Calculated properties

With GGA-PBEsol, we obtain for PdTi7Ge4 (P-3m1) a mean atomic volume of 15.2 Å3/atom.
With DFT-LDA, we obtain for Ag2Zn3Al3 (R32) a mean atomic volume of 15.0 Å3/atom.
Calculations on Rh3Ni2Cu (P3m1) with GGA-PBEsol yield a mean atomic volume of 12.4 Å3/atom.
Calculations on Sc2NbAs3 (I4/mmm) with r²SCAN yield a mean atomic volume of 19.5 Å3/atom.
With EAM (force field), we obtain for AuCu4Ni2 (P-1) a mean atomic volume of 12.3 Å3/atom.
Calculations on AlAs (Cmcm) with DFT-LDA (remark: doubtful) yield a mean atomic volume of 17.7 Å3/atom. Experimentally, AlAs (F-43m) has a volume of 22.67 Å³/atom (diffraction).
Calculations on C4H10Cl2N10Zn (C2/c) (pressurized to 8 GPa) with r2SCAN+rVV10 yield a mean atomic volume of 8.5 Å3/atom. Experiment gives C4H10Cl2N10Zn (C2/c) at ambient pressure a volume of 11.06 Å³/atom (120 K, diffraction).
Calculations on TiWMn4 (P-3m1) with HSE yield a mean atomic volume of 12.0 Å3/atom.
Calculations on Pd2SeS3 (P21) with r2SCAN+rVV10 yield a mean atomic volume of 19.8 Å3/atom.
With HSE, we obtain for Pb4MgS3Se2 (I4mm) a mean atomic volume of 26.3 Å3/atom.
Calculations on Pb2STe (R-3m) (R-3m order with 25% unlike pairs) with PET-OMAD-S (machine-learned potential) yield a mean atomic volume of 29.4 Å3/atom.
With MACE-MPA-0 (machine-learned potential), we obtain for iridium tetrafluoride (Fdd2) (ε_biax = -1% in the (100) plane) (remark: doubtful: it relaxed to a cell whose proportions differ from the given one's by over 8%) a mean atomic volume of 14.1 Å3/atom.
With r²SCAN, we obtain for Ga2Al5As4Sb3 (R3m) a mean atomic volume of 25.5 Å3/atom.
With GGA-PBEsol, we obtain for CeCoSb2 (P4/nmm) a mean atomic volume of 21.8 Å3/atom.
With MS1, we obtain for BaSn2O3 (C2/c) (pressurized to 2 GPa) a mean atomic volume of 20.2 Å3/atom.
With GGA-PBEsol, we obtain for Au2GaAl2 (Cmc21) a mean atomic volume of 17.4 Å3/atom.